Crystal & Space group & Case & experimental value & Functional & Remark & Result \\
\hline
Ba3MnSn2O9 & P-3m1 & Bi substituting for Sn, 1 in 4 & - & HSE06 & doubtful: the moment doesn't fit the electron count, so bands are partly filled on this k-mesh & calculated widest gap near the Fermi level 0.807 eV; calculated gap between filled and empty levels 0.000 eV; net spin moment of the cell 6.5 μB; largest spin moment on one atom 3.144 μB \\
Hf$_4$TaSe$_5$Te$_5$ & P3m1 & neutral vacancy on the Hf sublattice (VHf) (site 2 of 4), 45-site supercell & - & r2SCAN & doubtful: the cell's symmetry or starting geometry may have kept it from a lower structure & density of states within about 0.4 eV of the Fermi level 0.264 states/eV per atom \\
ordered InP$_{0.125}$As$_{0.75}$Sb$_{0.125}$ & Fmm2 & - & - & SOGGA11-X & - & calculated widest gap near the Fermi level 1.951 eV; calculated gap between filled and empty levels 1.951 eV \\
(11$\bar{2}$0)-oriented LaYSeS surface & R3m & 4.0 Å slab & - & r2SCAN+SOC & - & density of states within about 0.2 eV of the Fermi level 0.905 states/eV per atom \\
(11$\bar{2}$0)-oriented KIrS$_2$ surface & R3m & 9.2 Å slab & - & HSE06 & - & electron affinity 2.69 eV \\
ordered In$_{0.5}$Ga$_{0.5}$N & R3m & neutral vacancy on the N sublattice (VN) (next to 3 Ga and 1 In), 28-atom cell, μ$_i$ = μ$_i$(pure element) & - & PBEsol & - & defect formation energy 2.53 eV \\
(101)-oriented FePt$_2$ surface & I4/mmm & 13.2 Å slab & - & HSE06 & - & net moment 1.42 μB per atom \\
Ti2PtSi2 & P4/mbm & neutral B interstitial, 30-atom cell & - & OFR2 & - & density of states within about 0.4 eV of the Fermi level 0.528 states/eV per atom \\
(100)-oriented MgMnP surface & P4/nmm & 3.7 Å slab & - & PBEsol & - & density of states within about 0.2 eV of the Fermi level 0.624 states/eV per atom; spin polarisation near the Fermi level -4.50 %; largest spin moment on one atom 2.070 μB \\
Mn$_2$PtGe & P4/mmm & Ge-site Zn (ZnGe), 1 out of 8 & - & r2SCAN & doubtful & net spin moment of the cell 62.33 μB \\
strontium orthostannate & P4$_2$/ncm & Sr-site Ca (CaSr), 1 out of 8 & undoped Sr2SnO4 (Cmce): optical gap 4.6 eV (roughly, at an unstated temperature, by optical absorption) & PBEsol & - & calculated widest gap near the Fermi level 2.907 eV; calculated gap between filled and empty levels 2.907 eV \\
MgPtIn & I4mm & - & - & MACE-MPA-0 (machine-learned potential) & - & energy of formation -0.54 eV per atom \\
ScZrRuIn & P4mm & Sc-site Hf (HfSc), 1 out of 8 & - & MACE-MPA-0 (machine-learned potential) & - & substitution energy 0.32 eV \\
In6GaSb7 & C2/m & Hg substituting for In (site 1 of 3), 1 in 18 & - & PBEsol & - & substitution energy 0.21 eV \\
ordered W$_{0.75}$Mo$_{0.25}$Se$_{1.5}$Te$_{0.5}$ & Imm2 & neutral Mo antisite on the Te site (MoTe), 24-site supercell & - & PBEsol & - & net spin moment of the cell 2 μB; largest spin moment on one atom 1.853 μB \\
TiAu$_2$Al & P4/mmm & - & - & PBEsol & - & density of states within about 0.2 eV of the Fermi level 0.617 states/eV per atom; mean Fermi velocity 4.945 10⁵ m/s; spin polarisation near the Fermi level 0.50 %; largest spin moment on one atom 0.607 μB \\